Computed values

According to LAK, hexagonal Al₃Ir (P6̄m2, No. 187) has an average DOS within approximately ±0.2 eV of the Fermi level of 0.364 states/eV per atom.
According to HSE06@PBE, trigonal Cd₂Te₃Zn (P3m1, No. 156) has a calculated direct band gap of 1.491 eV.
At the AM05 level, cubic LiMn₂S₄ (Fd3̄m, No. 227) (-2.25% uniaxial strain along [110]) shows a magnetization M of 0.71 Bohr magnetons per atom.
At the r²SCAN level, monoclinic AlIn₇N₈ (Cm, No. 8) shows an orientationally averaged effective hole mass (harmonic average) of 0.207 m_e.
Experiment gives Nb2O5 (C2/c) a volume of 11.91 Å³/atom (diffraction). According to GGA-PBEsol, orthorhombic niobium(V) oxide (Pbam, No. 55) has a cell volume per atom of 16.9 Å³/atom.
According to GGA-PBEsol, monoclinic CdO₄Zn₃ (Cm, No. 8) has a cell volume per atom of 12.8 Å³/atom.
According to rev-vdW-DF2, tetragonal MgSe₃Sn₂ (P4/nmm, No. 129) has a cell volume per atom of 28.0 Å³/atom.
According to LDA, Hf3Nb4C3N4 (Cm) has an average DOS within approximately ±0.4 eV of the Fermi level of 0.332 states/eV per atom.
At the GGA-PBEsol level, cubic AuLi₂Sn (F4̄3m, No. 216) (at 3 GPa) shows an average DOS within approximately ±0.2 eV of the Fermi level of 0.240 states/eV per atom, a ⟨v_F⟩ of 10.86 10⁵ m/s, a direction-averaged Drude plasma frequency of 6.904 eV and a bulk resistivity × MFP, directional mean of 11.57 10⁻¹⁶ Ω m².
When unstrained Li2TiO3 (C2/c) is measured, the volume is 8.86 Å³/atom (diffraction). According to rigid-ion Morse (force field), beta-Li2TiO3 (C2/c) (+2% biaxial strain in the (100) plane) has a cell volume per atom of 9.3 Å³/atom.
According to GGA-PBE, tetragonal B₂Fe₅Si (I4/mcm, No. 140) has an average DOS within approximately ±0.4 eV of the Fermi level of 0.839 states/eV per atom, a spin polarisation near the Fermi level of -39.95 % and a max. atomic spin moment m_s of 2.133 Bohr magnetons.
According to GGA-PBE, cubic beryllium telluride (F4̄3m, No. 216) has a cell volume per atom of 22.7 Å³/atom.
Measurements on unstrained FeSi (phase not stated) find a saturation moment per atom of 0.1 μB (5 K, disordered alloy, per Fe atom, magnetisation measurements). According to WC, cubic iron monosilicide (P2₁3, No. 198) (on the lattice of OsSi) has a magnetization M of 0.52 Bohr magnetons per atom.
At the rigid-ion Morse (force field) level, cubic Ba₂O₆SnTi (Fm3̄m, No. 225) (-1% biaxial strain in the (001) plane) (remark: without LO-TO splitting) shows a maximum zone-center phonon frequency (no LO-TO splitting) of 813 cm⁻¹.
According to GGA-PBE, monoclinic Ge₅N₈Si (Pm, No. 6) (+2.25% shear strain between [010] and [001]) has a nearest-neighbor distance averaged over all atoms of 1.826 Å, a shortest Si–neighbor distance in the first coordination shell of 1.753 Å and a maximum distance from Si to its first-shell neighbors of 1.803 Å.
According to LDA, Pb3C2Ge (P3m1) (at 1 GPa) has an average DOS within approximately ±0.4 eV of the Fermi level of 0.241 states/eV per atom.
According to GGA-PBEsol, α-tungsten (+2% biaxial strain in the (001) plane, other dimensions held) (remark: doubtful) has a strain energy per atom of 27.59 meV per atom.
At the GGA-PBEsol level, tetragonal lanthanum tantalate (P4̄m2, No. 115) shows a mass density of 8.638 g/cm^3, a nearest-neighbor distance averaged over all atoms of 2.156 Å, an a-axis lattice constant of 3.601 Å, a c of 5.691 Å and a mean bond length between the La site and its 4 nearest neighbours of 2.284 Å.
According to GGA-PBE, monoclinic Se₅Te (C2, No. 5) (at 4.5 GPa) has a min. optical phonon freq. at Γ (imag. as negative) of 48.74 cm⁻¹.
At the AM05 level, trigonal Al₂AuCu (P3̄m1, No. 164) shows a cell volume per atom of 16.4 Å³/atom.
According to GGA-PBE, a sheet of GeSb2Te4 (+2% uniaxial strain along a shortest lattice vector) has an electron affinity of 4.28 eV.
According to GGA-PBE, cubic Ge₃Ta (Pm3̄n, No. 223) has a calculated band gap of 0.00 eV.
According to RPBE, CSi7 (P3m1) has an average DOS within approximately ±0.2 eV of the Fermi level of 0.091 states/eV per atom.
According to GGA-PBEsol, LaBiSc2O6 (P-3m1) has an electron band mass of 0.51 m_e.
At the HSE06@PBE level, trigonal C₉Ge₅SiSn₃ (P31m, No. 157) (+1% biaxial strain in the (0001) plane) shows a calculated direct band gap of 2.681 eV.
When SrRuO3 (Pnma) is measured, the ordered moment is 1.4 μB (for Ru, at a low temperature, by neutron diffraction, on a powder). At the HSE level, cubic SRO (Pm3̄m, No. 221) shows a max. atomic spin moment m_s of 1.112 Bohr magnetons.
According to GGA-PBE, cubic B₆Co₂₀Mn₃ (Fm3̄m, No. 225) has an a-axis lattice constant of 10.44 Å.
At the GGA-PBEsol level, orthorhombic PtScZn (Cmcm, No. 63) shows an average DOS within approximately ±0.2 eV of the Fermi level of 0.494 states/eV per atom.
At the rSCAN level, Ga2Al2AsP3 (Fmm2) shows an orientationally averaged effective hole mass (harmonic average) of 0.266 m_e.
At the GGA-PBEsol level, TaIrCo2 (P4/mmm) (at 10 GPa) shows a dilatation ΔV/V of -3.078 %.
At the GGA-PBE level, γ′-Fe4C (Pm-3m) shows a cell volume per atom of 10.6 Å³/atom.
At the GGA-PBEsol level, As (Pm-3m) shows an average DOS within approximately ±0.2 eV of the Fermi level of 0.405 states/eV per atom.